DFT results

At the r2SCAN level, hcp La (P63/mmc) shows a volume per atom of 38.0 Å³/atom. In experiments on La (Fm-3m), the volume is 37.03 Å³/atom (diffraction).

According to PET-OMat-S (machine-learned potential), cubic copper chromite has a volume per atom of 10.8 Å³/atom. In the lab, CuCr2O4 (I41/amd) shows a volume of 10.10 Å³/atom (293 K, diffraction).

At the PET-OMAD-S+D3(BJ) (machine-learned potential) level, In5P2As2Sb (No. 119) shows a volume per atom of 27.4 Å³/atom.

According to SCAN, cubic titanium dioxide (No. 225) has a volume per atom of 9.2 Å³/atom. Experiment gives TiO2 (P42/mnm) a volume of 10.38 Å³/atom (diffraction).

At the PBE level, Cd2Zn3O5 (R3m) (-1.5% biaxial strain in the (10-10) plane) shows a volume per atom of 14.0 Å³/atom.

At the MACE-MPA-0 (machine-learned potential) level, InGaN2 (No. 156) shows a volume per atom of 13.9 Å³/atom.

According to PET-OMat-S+D3(BJ) (machine-learned potential), Ti2Sn2S7Se (P3m1) (-0.8% uniaxial strain along [1-100]) has a volume per atom of 21.1 Å³/atom.

At the r2SCAN level, SnSi4Ge5 (I-4m2) shows a volume per atom of 22.6 Å³/atom.

At the r2SCAN level, Ta5C2N3 (No. 166) shows a volume per atom of 10.9 Å³/atom.

According to PBEsol, GeSiCSn (No. 25) (at p = 3 GPa) has a volume per atom of 17.3 Å³/atom.

According to MACE-MPA-0 (machine-learned potential), TiTa (No. 65) (+1.5% [100] uniaxial strain) has a volume per atom of 17.6 Å³/atom.

According to PBEsol, Hf2CoPd2Si4 (No. 44) has a volume per atom of 16.5 Å³/atom.